Computed values

compound	symmetry	system	method	remark	result	experiment
CaSbAsO6	P312	-	RPA@r2SCAN	-	ΔHf -2.1 eV/atom	-
BiAsOS2	P4/nmm	-	PBEsol+D3	-	calculated band gap 0.5 eV	-
TlNiAlF6	P312	(0001) in-plane biaxial strain of +3.6%, no out-of-plane cell relaxation	PBEsol+U	-	average electron effective mass 4.21 mₑ	-
GeAs4STe6	P-3m1	biaxially strained by +1% in the (0001) plane	r2SCAN0	-	calculated minimum direct band gap 1.105 eV	-
CaMn2Sb2	P-3m1	on the lattice of CaMn2Bi2	hybrid DFT (HSE06)	-	near-Fermi-level density of states (DOS, window half-width ≈ 0.2 eV) 0.126 states/eV per atom; spin polarization near EF -50.32 %; max. atomic spin moment ms 4.456 Bohr magnetons	unstrained CaMn2Sb2 (trigonal CaAl2Si2-type, P-3m1): ordered moment = 2.8 μB (for Mn, neutron diffraction)
MoSi2	Cmcm	using the TiSi2 cell parameters	DFT (r2SCAN)	-	near-Fermi-level density of states (DOS, window half-width ≈ 0.2 eV) 0.617 states/eV per atom	-
CdO	Fm-3m	uniaxial [001] strain of -3%	DFT (r2SCAN)	-	calculated band gap 0.0 eV	unstrained CdO (Fm-3m): optical gap = 2.5 eV
NaCaIrH6	P4/nmm	-	DD-RSH-CAM	-	calculated band gap 5.9 eV	-
C5H12S4	I-4	-	hybrid DFT (HSE06)	doubtful	average electron effective mass 1.58 mₑ	-
Ag4InGa	Cmcm	-1.5% biaxial strain in the (100) plane	DFT (r2SCAN)	-	near-Fermi-level density of states (DOS, window half-width ≈ 0.4 eV) 0.217 states/eV per atom; E(ε) − E(0) 4.458 meV per atom; mean in-plane normal stress in the tension-positive convention -2.675 GPa	-
W3Mo3Pt2	P-4m2	(001) in-plane biaxial strain of +2.4%, no out-of-plane cell relaxation	optPBE-vdW	-	calculated band gap 0.0 eV	-
VFeIrNi	Pmmm	biaxially strained by -1% in the (001) plane	DFT (r2SCAN)	doubtful	near-Fermi-level density of states (DOS, window half-width ≈ 0.2 eV) 0.483 states/eV per atom; ⟨vF⟩ 3.850 10⁵ m/s; spin polarization near EF -62.45 %; max. atomic spin moment ms 2.744 Bohr magnetons; E(ε) − E(0) 2.515 meV per atom; mean in-plane normal stress in the tension-positive convention -3.252 GPa	-
HgAl4As4Se	R3m	-	DFT (r2SCAN)	-	average electron effective mass 0.13 mₑ	-
PtAg15	P-6m2	-	DFT (PBEsol)	-	minimum optical phonon frequency ω_min at the Γ point (imaginary modes negative) 50.09 1/cm	-
VNi8	I4/mmm	-	DFT (r2SCAN)	-	near-Fermi-level density of states (DOS, window half-width ≈ 0.2 eV) 0.944 states/eV per atom; spin polarization near EF -60.63 %; max. atomic spin moment ms 0.491 Bohr magnetons	-
Ir3Pt2Ni	C2/m	-	DFT (r2SCAN)	-	Debye temperature from elastic constants 370.0 K	-
Sr2TiBiSe6	R-3	-	DFT (PBEsol)	-	average volume per atom 27 A^3/atom	-
Cr3Fe	Cmcm	-	DFT (PBEsol)	-	spin polarization near EF 50.90 %; max. atomic spin moment ms 1.039 Bohr magnetons	-
CdCu2ZnO4	Cmmm	-	DFT (r2SCAN)	-	crystallographic density Dx 7.360 g/cm^3; average distance from each atom to its closest neighbor 2.136 angstrom; unit-cell parameter a 6.207 angstrom; cell parameter along the b axis 8.709 angstrom; c 3.079 angstrom; mean distance between the copper site and the 6 closest atoms 2.185 angstrom	-
ZrCoGe2	P4/nmm	-	DFT-LDA	-	ΔHf -0.7 eV/atom	-
alpha-Na2UO4	-	+4.5% [010]/[100] shear strain	DD-r2SCANH+SOC	-	calculated minimum direct band gap 4.860 eV	-
Y2WMoSi2C	Cm	+2% uniaxial strain along [001]	DFT-LDA	-	near-Fermi-level density of states (DOS, window half-width ≈ 0.2 eV) 0.276 states/eV per atom	-
Ni3HgAl2	P4/mmm	-	DFT (PBEsol)	-	near-Fermi-level density of states (DOS, window half-width ≈ 0.2 eV) 0.466 states/eV per atom	-
C12H14N2O2Te4	P2_1/c	-	DFT-LDA	doubtful: it includes the strain energy of another functional's geometry	ΔHf -0.1 eV/atom	-